First-principles data

HSE predicts that ordered Mg0.4Zn0.6Se0.6Te0.4 (Cm) has a theoretical largest energy gap near the Fermi level of 2.466 eV and a theoretical E_gap (HOMO-LUMO) of 2.466 eV.

B3PW91 predicts that wolframite-type ScNbO4 (P2/c) has a theoretical largest energy gap near the Fermi level of 5.425 eV and a theoretical E_gap (HOMO-LUMO) of 5.425 eV. In experiments on ScNbO4 (P2/c), the band gap is 4.8 eV (monoclinic wolframite-type, powder, UV-vis diffuse reflectance).

LC-ωPBE gives In2Al3BAs6 (Cm) a theoretical largest energy gap near the Fermi level of 5.288 eV and a theoretical E_gap (HOMO-LUMO) of 5.288 eV.

HSE gives a neutral As vacancy (site 3 of 7) in In5Ga2As7 (R3m) (42-atom cell) a theoretical largest energy gap near the Fermi level of 0.242 eV and a theoretical E_gap (HOMO-LUMO) of 0.000 eV.

HISS gives Sn substituting for V in MgV2O6 (C2/m) (1 in 12) (remark: doubtful: a label or description may not fit the structure that was computed) a theoretical largest energy gap near the Fermi level of 2.939 eV and a theoretical E_gap (HOMO-LUMO) of 2.939 eV.

r²SCAN gives a P dopant on a S site (site 1 of 6) in ordered Cd0.875Zn0.125S (Amm2) (1 in 16) a theoretical largest energy gap near the Fermi level of 1.257 eV and a theoretical E_gap (HOMO-LUMO) of 0.000 eV.

HSE predicts that MgZrIrIn (F-43m) has a theoretical largest energy gap near the Fermi level of 1.131 eV and a theoretical E_gap (HOMO-LUMO) of 1.131 eV.

HISS gives a neutral S-on-Sn antisite in a sheet of HfSnSSe3 (24-atom cell) a theoretical largest energy gap near the Fermi level of 1.657 eV and a theoretical E_gap (HOMO-LUMO) of 1.657 eV.

r2SCAN+D3(BJ)-ATM gives Sc substituting for Zn in zinc-blende ZnS (F-43m) (1 in 27) (remark: doubtful: the moment doesn't fit the electron count, so bands are partly filled on this k-mesh) a theoretical largest energy gap near the Fermi level of 2.772 eV and a theoretical E_gap (HOMO-LUMO) of 0.000 eV. Experiment gives undoped ZnS (zinc blende, F-43m) a band gap of 3.7 eV.

revTPSS predicts that delafossite AgAlO2 (R-3m) has a theoretical largest energy gap near the Fermi level of 1.481 eV and a theoretical E_gap (HOMO-LUMO) of 1.481 eV. Experimentally, it has a band gap of 3.2 eV (3-layer polytype, powder, diffuse reflectance).

DFT-LDA predicts that zinc-blende GaAs (F-43m) has a theoretical largest energy gap near the Fermi level of 0.428 eV and a theoretical E_gap (HOMO-LUMO) of 0.428 eV. As measured, it has a band gap of 1.4 eV (zincblende).

HISS gives a neutral Au-on-Mg antisite defect in MgAuF5 (P-1) (28-atom cell) a theoretical largest energy gap near the Fermi level of 3.352 eV, a theoretical E_gap (HOMO-LUMO) of 3.352 eV, a total magnetic moment per cell of 1 μB and a largest on-site spin moment of 0.651 μB.

PBEsol0 gives a neutral P-on-As antisite defect (site 2 of 3) in GaAl5P3As3 (Pm) (24-atom cell) a theoretical largest energy gap near the Fermi level of 2.737 eV and a theoretical E_gap (HOMO-LUMO) of 2.737 eV.

HISS predicts that stannite Cu2ZnSnSe4 has a theoretical largest energy gap near the Fermi level of 1.007 eV and a theoretical E_gap (HOMO-LUMO) of 1.007 eV. Experiment gives Cu2ZnSnSe4 (kesterite) a band gap of 1.0 eV (direct).

HSE predicts that GdH2O2Cl (P21/m) has a theoretical largest energy gap near the Fermi level of 6.079 eV, a theoretical E_gap (HOMO-LUMO) of 6.079 eV and a largest on-site spin moment of 6.949 μB.

GGA-PBEsol gives a P dopant on an O site in LaOH (F-43m) (1 in 8) a theoretical largest energy gap near the Fermi level of 2.029 eV and a theoretical E_gap (HOMO-LUMO) of 0.000 eV.

r²SCAN predicts that a Hg dopant on an In site (site 3 of 3) in In2AlAs3 (C2) (8.33% Hg) has a theoretical largest energy gap near the Fermi level of 0.704 eV and a theoretical E_gap (HOMO-LUMO) of 0.000 eV.

HSE predicts that a neutral S vacancy (site 2 of 3) in ordered ZnS0.5Se0.5 (Pm) (24-atom cell) has a theoretical largest energy gap near the Fermi level of 2.073 eV and a theoretical E_gap (HOMO-LUMO) of 2.073 eV.

WC predicts that a Cl dopant on a S site (next to 4 Mg) in Mg3Cd3S2Se4 (P3m1) (1 in 8) has a theoretical largest energy gap near the Fermi level of 0.942 eV and a theoretical E_gap (HOMO-LUMO) of 0.000 eV.

MGGAC gives a neutral In vacancy (site 2 of 2) in In2GaAl3P6 (P3m1) (36-atom cell) (remark: doubtful: the moment doesn't fit the electron count, so bands are partly filled on this k-mesh) a theoretical largest energy gap near the Fermi level of 1.336 eV and a theoretical E_gap (HOMO-LUMO) of 0.000 eV.

SCAN0 gives neutral Ar at an interstitial site in LaNiO6At (P312) (27-atom cell) a theoretical largest energy gap near the Fermi level of 2.212 eV and a theoretical E_gap (HOMO-LUMO) of 2.212 eV.

DD-r2SCANH gives a Sb dopant on a Te site in ordered Ga0.5Al0.5Te0.5S0.5 (P3m1) (1 in 9) (remark: doubtful: the k-mesh, or the interpolation on it, may be too coarse) a theoretical largest energy gap near the Fermi level of 0.785 eV, a total magnetic moment per cell of 1 μB and a largest on-site spin moment of 0.235 μB.

DSH predicts that a neutral native W interstitial in MnWO4 (Cmcm) (36-atom cell) (remark: not the ground state) has a theoretical largest energy gap near the Fermi level of 2.919 eV, a theoretical E_gap (HOMO-LUMO) of 2.919 eV, a total magnetic moment per cell of 30 μB and a largest on-site spin moment of 4.487 μB.

HSE gives a neutral F vacancy (site 5 of 6) in a sheet of MnAs2F12 (45-atom cell) a theoretical largest energy gap near the Fermi level of 2.917 eV, a theoretical E_gap (HOMO-LUMO) of 0.274 eV, a total magnetic moment per cell of 14 μB and a largest on-site spin moment of 4.425 μB.